Computed values

compound  symmetry  case  functional  remark  result  expt.
WZ aluminium arsenide  -  -  PET-OMAD-S (machine-learned potential)  -  atomic volume 22.9 Å³ per atom  AlAs (F-43m): volume 22.67 Å³/atom (diffraction)
CsLiMoS4  F-43m  -  r²SCAN  -  calculated band gap E_g 1.81 eV  -
VMnZn6  P4/mmm  -  AM05  doubtful  magnetic moment per atom 0.21 μB/atom  -
tetragonal SrAgSF  P4/nmm  -2.4% uniaxial strain along [001]  PET-OMAD-S (machine-learned potential)  -  energy relative to the unstrained structure 1.562 meV/atom; stress along the uniaxial loading direction (positive for tension) -1.152 GPa  -
monoclinic TiVGe2Si2  C2  -  MACE-MPA-0 (machine-learned potential)  -  formation energy -0.37 eV atom⁻¹  -
trigonal Mo4S3Se2Te3  P3m1  -  rev-vdW-DF2  doubtful: the gap is so narrow that the bands may be crossed or inverted  calculated band gap E_g 0.07 eV  -
orthorhombic Nb4CN3  Cmmm  -  r²SCAN  -  calculated band gap E_g 0.00 eV  -
rhombohedral In2GaAlO6  R3  +0.75% uniaxial strain along [0001]  PBE  -  a-axis length 5.223 Å; c 14.34 Å; mass per unit volume 6.211 g/cc; mean nearest-neighbor separation 1.986 Å; shortest In–neighbor distance in the first coordination shell 2.127 Å; distance from In to its farthest first-shell neighbor 2.328 Å  -
cubic GaB3P4  P-43m  P-42m order  GFN1-xTB (tight binding)  -  atomic volume 14.6 Å³ per atom  -
cubic CsRbSnI6  F-43m  -  PBEsol  -  K_0 12 GPa  -
orthorhombic W2MoO9  Cmmm  +0.75% shear strain between [001] and [010]  PET-MAD-S 1.6 (machine-learned potential)  -  energy relative to the unstrained structure 0.162 meV/atom; shearing stress (τ) 0.462 GPa  -
tetragonal GeSi3O8  P-4m2  at 9 GPa  HSE06@PBE  -  calculated band gap E_g 6.95 eV  -
trigonal WZrS3Se  P3m1  -1.2% biaxial strain in the (0001) plane  r2SCAN+D3(BJ)  -  atomic volume 20.3 Å³ per atom  -
rhombohedral ZnTiI6  R-3  -  PET-MAD-S 1.6 (machine-learned potential)  without LO-TO splitting  highest optical phonon frequency at Γ 196 cm-1  -
monoclinic TiTaCr2N4  P2/m  at 2.5 GPa  PBE  -  magnetic moment per atom 0.45 μB/atom  -
orthorhombic VPt2Si3  Pmc2_1  -  optB88-vdW  doubtful: it includes the strain energy of another functional's geometry  formation energy -0.50 eV atom⁻¹  -
orthorhombic RuCoIrPdSi8  Pmm2  -  PBE  -  average DOS within approximately ±0.4 eV of the Fermi level 0.318 states/eV per atom  -
trigonal HfMoCl6  P312  at 3 GPa  PBE  -  average DOS within approximately ±0.2 eV of the Fermi level 0.410 states/eV per atom; spin polarization ratio near the Fermi energy -100 %; largest atomic spin magnetic moment 1.910 Bohr magnetons  -
trigonal Co3NiSiPb  P3m1  -1.5% uniaxial strain along [0001], other dimensions held  PBEsol  -  calculated band gap E_g 0.00 eV  -
Ru2SnSi  P21  -  MACE-MPA-0 (machine-learned potential)  -  atomic volume 15.5 Å³ per atom  -
rhombohedral Cu2BrI  R3m  -  r2SCAN+rVV10  -  hole effective mass (harmonic mean over directions) 0.503 m_0  -
tetragonal RbTlMg2F6  P4/mmm  on the lattice of RbKMg2F6  PBEsol  -  calculated band gap E_g 4.67 eV  -
LiFeS2O8  C2/m  at 2 GPa  PBEsol  -  largest atomic spin magnetic moment 3.785 Bohr magnetons  LiFeS2O8 (P21/c) at ambient pressure: ordered moment 4.33 μB (for Fe, 1.85 K, neutron powder diffraction)
cubic cesium calcium tribromide  -  -  revTPSS  -  atomic volume 37.7 Å³ per atom  -